crystal & space group & case & method & remark & computed band gap E$_g$ [eV] & experiment \\
\hline
CoPdSi2 & P21 & on the lattice of CoNiSi2 & DFT (LDA) & - & 0.00 & - \\
Ag2SiTeO6 & R3 & - & r2SCAN+D4 & - & 0.98 & - \\
AlN & P-6m2 & - & GW (G0W0@PBEsol) & - & 3.05 & AlN (wurtzite, P63mc): band gap = 6.23 eV \\
argutite (GeO$_2$) & - & - & DFT-HSE06 & - & 3.54 & band gap = 4.68 eV (rutile, 10 K, optical absorption) \\
rhombohedral K$_4$CrPtF$_{12}$ (potassium chromium platinum fluoride) & #166 & - & HSEsol & - & 0.00 & - \\
MoN & P63/mmc & -1.6% biaxial strain in the (0001) plane & DFT-r2SCAN & - & 0.00 & unstrained MoN (P63mc): band gap = 0 eV (a metal, no gap) \\
orthorhombic Ta-Mo compound TaMo & #65 & - & r2SCAN+SOC & - & 0.00 & - \\
SnGe2SiO8 & Pm & - & rSCAN & - & 2.45 & - \\
hexagonal Ba$_4$Nb$_2$O$_9$ (barium niobium oxide) & #176 & (0001) in-plane biaxial strain of +2.4%, no out-of-plane cell relaxation & optB88-vdW & - & 3.57 & - \\
cubic PbCsBr$_3$ & - & - & GW (G0W0@LDA) & - & 2.48 & - \\
rhombohedral YScAl$_2$N$_4$ (yttrium scandium aluminum nitride) & #166 & - & DFT-PBEsol & - & 0.22 & - \\
orthorhombic MnCu$_2$GeS$_4$ & - & - & DFT-PBE & - & 0.27 & band gap = 2.21 eV \\
hexagonal WS$_2$ (tungsten sulfide) & #194 & +3% strain applied along the [11$\bar{2}$0] axis & GW (G0W0@PBE) & - & 1.32 & WS2 (layered van der Waals crystal, P63/mmc): band gap = 1.4 eV (300 K, ionic liquid-gated ambipolar transistor transfer curves) \\
monoclinic InSe & C2/m & +3.6% biaxial strain in the (001) plane & r2SCAN+rVV10 & - & 0.71 & InSe (phase not stated): band gap = 1.27 eV (single crystal, n-type, long-wavelength photoresponse cut-off, photocurrent spectrum cut-off) \\
cubic Co$_3$O$_4$ (cobalt oxide) & #227 & under biaxial strain of +4.5% in the (001) plane & RPBE & doubtful & 0.00 & - \\
C & Fd-3m & - & GW (G0W0@PBE) & - & 5.40 & band gap = 5.4 eV (diamond, 300 K) \\
monoclinic HfPtS$_4$ (hafnium platinum sulfide) & #10 & under biaxial strain of +1.6% in the (001) plane & PBE0+D3(BJ) & - & 1.97 & - \\
orthorhombic GeSe & - & under biaxial strain of -1% in the (100) plane & HSE06@PBE & - & 1.13 & unstrained GeSe (Pnma): band gap = 1.08 eV (powder, optical reflectance) \\
NaMnH3 & Pm-3m & - & DFT-PBEsol & not the ground state & 0.26 & - \\
monoclinic Y$_2$GeSiO$_7$ & #8 & - & r2SCAN+rVV10 & - & 5.08 & - \\
rhombohedral In$_2$CTe & #160 & - & TPSS & - & 0.00 & - \\
cubic Ge$_3$N$_4$ & #220 & - & HSE06@PBE & - & 2.98 & - \\
CaS3 & Pmm2 & - & PBE+D3(BJ) & - & 0.00 & - \\
MoO$_3$ (molybdenum oxide) & - & two-dimensional structure, -0.5% in-plane uniaxial strain perpendicular to the shortest lattice vector & HSE03 & - & 2.76 & - \\